| Formula | Symmetry | Case | lab value | Functional | Remark | Result |
|---|---|---|---|---|---|---|
| ZrTiAg | I4mm | - | - | EAM (force field) | - | lowest optical phonon frequency at Γ (imaginary shown as negative) 110.3 cm-1 |
| AuPO4 | I-4 | - | - | PBEsol | - | lowest optical phonon frequency at Γ (imaginary shown as negative) 179.6 cm-1; mean electronic dielectric constant ε∞ 5.099; c-axis phonon thermal conductivity κph at T = 300 K 6.746 W/m-K; long-wavelength refractive index n∞ averaged over polarisation directions 2.258 |
| Cd4SnS4Te | R3m | - | - | PET-OMat-S (machine-learned potential) | without LO-TO splitting | highest phonon wavenumber at q = 0 (without LO–TO splitting) 233 cm-1 |
| LaRhGe3 | I4mm | - | - | PBEsol | - | atomic volume 19.4 Å³/atom |
| D019 MoIr3 | - | under biaxial strain of +2.4% in the (11-20) plane | - | r2SCAN | - | strain perpendicular to the (11-20) plane -1.366 % |
| Sn5Ge2Si3 | R3m | at a pressure of 1 GPa | - | PET-MAD-S 1.6 (machine-learned potential) | - | lowest optical phonon frequency at Γ (imaginary shown as negative) 28.45 cm-1 |
| RhNi2Ag3 | P4/mmm | in the unit cell of RhNi2Zn3 | - | PBEsol | - | total magnetic moment per atom 0.20 μB/atom |
| D022 VAl3 | I4/mmm | -0.5% biaxial strain in the (110) plane | - | WC | - | theoretical bandgap energy 0.00 eV |
| CsLiI2 | P4/nmm | uniaxially strained by +1.5% along [001] | - | GAM | - | energy relative to the unstrained structure 0.404 meV atom⁻¹; uniaxial normal stress (compression negative) 0.272 GPa |
| RuPt | Pm-3m | on the lattice of RuAl | - | PBEsol | - | theoretical bandgap energy 0.00 eV |
| In2SnS | I-42d | uniaxially strained by +2.25% along [110] | - | r2SCAN | - | energy relative to the unstrained structure 2.525 meV atom⁻¹; uniaxial normal stress (compression negative) 1.149 GPa |
| YMoN3 | Pmc21 | - | - | r2SCAN+SOC | - | electron band mass 0.95 mₑ |
| SnSi3 | P-3m1 | - | - | GFN1-xTB (tight binding) | - | atomic volume 24.1 Å³/atom |
| AuIn2 | Fm-3m | - | formation enthalpy -18 kcal/mol (298.15 K) | r2SCAN | - | E_f -0.31 eV atom⁻¹ |
| MgZnSe2 | Pmn21 | - | - | PBEsol | - | electron band mass 0.12 mₑ |
| Ga2AlN3 | P3m1 | uniaxially strained by +3% along [0001] | - | r2SCAN | - | mean transverse normal strain -0.450 % |
| Cu2InAlS4 | I-4 | - | - | HSE06 | - | E_f -0.81 eV atom⁻¹ |
| Mg3AsBr3 | Pm | - | - | PBEsol | - | aggregate shear-wave velocity VS 1.491 km s⁻¹; θD from the mean sound velocity 158.2 K |
| ScZrV2As2 | I4mm | - | - | HSE12s | - | DOS within ~0.2 eV of EF 0.329 states/eV per atom |
| AuAlS2 | Pccm | - | - | rev-vdW-DF2 | - | lowest optical phonon frequency at Γ (imaginary shown as negative) 44.79 cm-1; direction-averaged lattice contribution to the thermal conductivity at 300 K 7.697 W/m-K; isotropic average of the lattice thermal conductivity tensor at 300 K in the absence of isotopic disorder 7.742 W/m-K |
| RbAgZnS2 | C2/c | on the lattice of RbNaZnS2 | unstrained RbAgZnS2 (alloy, I4/mmm): band gap 2.05 eV (UV-vis diffuse reflectance) | PBEsol | - | theoretical bandgap energy 0.93 eV |
| ZnSb2Te | R3m | - | - | rVV10 | - | VRH shear modulus G 16.46 GPa; Young's modulus (Voigt–Reuss–Hill average) 42.38 GPa; C11 65.24 GPa; C12 27.10 GPa; C13 18.86 GPa; C33 45.48 GPa |
| Ga4SnSb2Te | I-42m | - | - | LDA | doubtful: the gap is so narrow that the bands may be crossed or inverted | theoretical bandgap energy 0.12 eV |
| YSc2InN4 | I4/mmm | uniaxially strained by +2% along [110] | - | PET-MAD-S 1.6 (machine-learned potential) | - | energy relative to the unstrained structure 4.567 meV atom⁻¹; uniaxial normal stress (compression negative) 5.707 GPa |